Computed values

DFT (PBEsol) predicts that the (001) surface of AlP (P42/mnm) (11.7 Å film) has a calculated smallest direct gap of 1.781 eV. As measured, bulk AlP (zincblende, F-43m) has a smallest direct gap of 3.63 eV (4 K, optical).

r2SCAN+rVV10 gives a tetragonal Pb2SSe(101) slab (I41/amd) (t_film = 10.7 Å) a calculated smallest direct gap of 1.293 eV. Experiment gives bulk PbS0.5Se0.5 (alloy, Fm-3m) a band gap of 0.33 eV (300 K).

HSE06+D3(BJ) predicts that a sheet of BiSb5Se6Te3 (Cm) (2 layers) has a calculated smallest direct gap of 0.988 eV.

DFT (r2SCAN) predicts that the (100) surface of CaGeO3 perovskite (Pnma) (10.6 Å film) has a calculated smallest direct gap of 2.381 eV.